First-principles data

cubic CuS2 (copper disulfide) [Pa-3, cubic], relaxed from the Pbca structure | PBE+D3(BJ) | ρ: 4.511 g cm⁻³ | average nearest-neighbor distance ⟨dNN⟩: 2.157 Å | unit-cell edge length a: 5.728 Å | minimum distance from Cu to any other atom: 2.425 Å; vs observed: density = 4.24 g/cm³ (pyrite type), a = 5.79 Å (pyrite, synthesized under high pressure)
Al3Pt [Pm-3m] | PBEsol | compression modulus: 136 GPa
monoclinic Hf3SnO8 [P2/m, monoclinic], at p = 3 GPa | LAK | harmonic mean of the directional hole effective masses: 1.795 m_e
cubic La (lanthanum) [Im-3m, cubic] | r²SCAN | density of states N(E) averaged over approximately EF ± 0.2 eV: 2.737 states/eV per atom | average Fermi velocity: 2.922 10⁵ m/s | energy relative to hcp: 90.28 meV/atom
orthorhombic Ag2CuIn [Pmm2, orthorhombic] | SevenNet-l3i5 (machine-learned potential) | compression modulus: 94 GPa
Ba2ZrTiO6 [Fm-3m], at 20 GPa | PBE (remark: without LO-TO splitting) | ω_max(Γ): 873 cm^-1
rhombohedral ordered Si0.5Sn0.5 [R-3m, rhombohedral], +2% equibiaxial strain in (11-20) | TPSS | lowest zone-center optical phonon frequency (negative if imaginary): 52.87 cm^-1
cubic Laves phase ScNi2, +0.5% equibiaxial strain in (001) | PBE | volume: 13.8 Å3/atom; vs observed: unstrained ScNi2 (Fd-3m): volume = 13.72 Å³/atom (diffraction)
cubic Fe7Co [Im-3m, cubic], -1.2% equibiaxial strain in (001) | EAM (force field) | volume: 11.5 Å3/atom
triclinic NaMnO2 (sodium manganese dioxide) [P-1, triclinic] | PBEsol | volume: 10.7 Å3/atom; vs observed: NaMnO2 (C2/m): volume = 10.70 Å³/atom (diffraction)
monoclinic Ta2WPtSi4 [Pm, monoclinic], uniaxial ε_[010] = +1.5%, ε⊥ = 0 | PBE | density of states N(E) averaged over approximately EF ± 0.2 eV: 0.594 states/eV per atom | ΔE vs. the undeformed cell: 2.400 meV/atom | applied uniaxial stress (σ > 0 for tension): 3.333 GPa
KAu3NI [P3m1] | PBEsol | formation energy: 0.12 eV atom⁻¹
hexagonal ordered Ta0.5Nb0.5N [P-6m2, hexagonal], P-6m2 ordered phase, 50% dissimilar pairs | PBEsol | ρ: 12.02 g cm⁻³ | average nearest-neighbor distance ⟨dNN⟩: 2.192 Å
rhombohedral PdAu [R-3m, rhombohedral], +0.75% equibiaxial strain in (0001) | EAM (force field) | ΔE vs. the undeformed cell: 1.167 meV/atom | average of the two in-plane principal stresses (tension taken as positive): 1.552 GPa
MgZnO2 [R-3m], -2% uniaxial strain along [1-100] | mBJ | theoretical minimum direct band gap: 4.812 eV; vs observed: MgZnO2 (alloy, P63mc): band gap = 4.5 eV (film)
trigonal IrCo2Ni [P3m1, trigonal], -0.5% [1-100] uniaxial strain | PBE | average strain perpendicular to the loading direction: 0.142 %
trigonal PbSi2 [P3m1, trigonal], fixed SnSi2 cell | PBEsol | density of states N(E) averaged over approximately EF ± 0.4 eV: 0.295 states/eV per atom
rhombohedral Cd2Zn3S4Se [R3m, rhombohedral] | HSEsol | theoretical band-gap energy: 1.73 eV
CaLa2HfO6 [P21/c] | PBEsol | volume: 14.2 Å3/atom
monoclinic FeTi2S2Se2 [C2/m, monoclinic], at p = 5 GPa | RPBE | theoretical band-gap energy: 0.00 eV
orthorhombic HfNb5Ti4Si6 [Amm2, orthorhombic] | SevenNet-l3i5 (machine-learned potential) | lowest zone-center optical phonon frequency (negative if imaginary): 72.08 cm^-1
NaLaHfTiO6 [F-43m] | MACE-MPA-0 (machine-learned potential) | formation energy: -3.24 eV atom⁻¹
monoclinic ScLuAl2O6 [P2_1/c, monoclinic] | SevenNet-l3i5 (machine-learned potential) | modulus of rigidity (Hill average): 66.05 GPa | aggregate Young's modulus Y (VRH): 172.1 GPa | VRH Poisson's ratio: 0.302 | polycrystalline longitudinal elastic wave velocity vl: 6.541 km/s | polycrystalline transverse sound velocity: 3.481 km/s | elastic-constant Debye temperature TD: 516.5 K
GeSnS2Se2, ultrathin sheet | HSE06 | E_vac − E_CBM: 5.34 eV